Simulation summary

When CaFeSi2O6 (C2/c) is measured, the bulk modulus is 119 GPa (hedenbergite, powder, isothermal, pressure derivative assumed 4, static compression). With optB86b-vdW, we obtain for clinopyroxene CaFeSi$_{2}$O$_{6}$ a K$_{0}$ of 122 GPa.

Calculations on topaz-OH (Al$_{2}$SiO$_{4}$(OH)$_{2}$) in Pnma with rVV10 yield a shear modulus of a randomly oriented polycrystal of 101 GPa, an aggregate Young's modulus of 247 GPa, a Poisson coefficient ν in the isotropic approximation of 0.227, a single-crystal elastic constant C11 of 324 GPa, a single-crystal elastic constant C12 of 78.7 GPa and a single-crystal elastic constant C13 of 113 GPa.

When CrO2 (P42/mnm) is measured, the formation enthalpy is -139.2 kcal/mol (298 K). Calculations on rutile CrO$_{2}$ with RPBE yield a formation enthalpy of -1.74 eV atom⁻¹.

Measurements on ScF3 (Pm-3m) find a refractive index of 1.401 (at 589 nm, only one index listed). Calculations on ScF3 in Pm-3m with r²SCAN+D3 (remark: of the electrons alone, at long wavelengths) yield a real part of the refractive index of 1.46 and an optical birefringence of 0.000.

Calculations on 1:2 ordered perovskite Ba$_{3}$MgTa$_{2}$O$_{9}$ with r²SCANh yield a formation enthalpy of -3.32 eV atom⁻¹.

Calculations on HfMo2 in Fd-3m with HSEsol yield a net magnetic moment μ of 0.00 Bohr magnetons per atom.

Measurements on MgNb2O6 (Pbcn) find a static permittivity of 21.7 (powder, microwave dielectric measurement). With BLYP, we obtain for MgNb$_{2}$O$_{6}$ in Pbcn a static dielectric constant κ of 25.1.

When CsInTe2 (C2/c) is measured, the volume is 42.56 Å³/atom (293 K, diffraction). Calculations on CsInTe$_{2}$ in C2/c with r2SCAN yield a cell volume per atom of 44.5 Å³ per atom.

When LiZnN (F-43m) is measured, a = 4.877 Å (fluorite type). Calculations on Nowotny–Juza LiZnN with HSE06 yield a lattice parameter a of 4.867 Å.

As measured, BaY2CuO5 (Pnma) has a = 12.181, b = 5.658, c = 7.132 Å (diffraction, on the paper's own axes). Calculations on Y-211 (BaY$_{2}$CuO$_{5}$) with BLYP yield a lattice parameter a of 12.357 Å, a lattice parameter b of 5.759 Å and a c-axis length of 7.378 Å.

Calculations on Li$_{3}$NiCoMnO$_{6}$ in C2 with r²SCANh (remark: without LO-TO splitting) yield a highest phonon wavenumber at q = 0 (without LO–TO splitting) of 631 cm^-1.

Calculations on Na2WO4 in Fd-3m with vdW-DF2 yield a theoretical band gap E$_{g}$ of 4.86 eV.

As measured, CsGdCdSe3 (Cmcm) has a volume of 31.48 Å³/atom (153 K, diffraction). With BEEF-vdW, we obtain for CsGdCdSe$_{3}$ in Cmcm a cell volume per atom of 34.1 Å³ per atom.

Calculations on ZnWO4 in P2/c with vdW-DF2 yield a compressional wave velocity v$_{p}$ of 4.85 km s⁻¹, a speed of sound (shear) of 2.26 km s⁻¹ and a Debye temperature of 324 K.

When LiTaO3 (R3c) is measured, the smallest direct gap is 4.9 eV (298 K). Calculations on ferroelectric LiTaO$_{3}$ in R3c (structure relaxed at the r²SCAN level) with G₀W₀@PBE yield a theoretical direct gap E$_{g}$^dir of 5.71 eV.

Calculations on alpha-KHF$_{2}$ with r²SCAN+D3 (remark: the highest polar mode's) yield an ω$_{TO}$(Γ) of 1378 cm^-1.